Computed values

| compound | symmetry | lab value | functional | average volume per atom [A^3/atom] |
|---|---|---|---|---|
| tungsten silicide (WSi₂) | P6/mmm | WSi2 (I4/mmm): volume = 13.48 Å³/atom (diffraction) | LDA | 14 |
| LiBaP | P6̄m2 | - | LDA | 24 |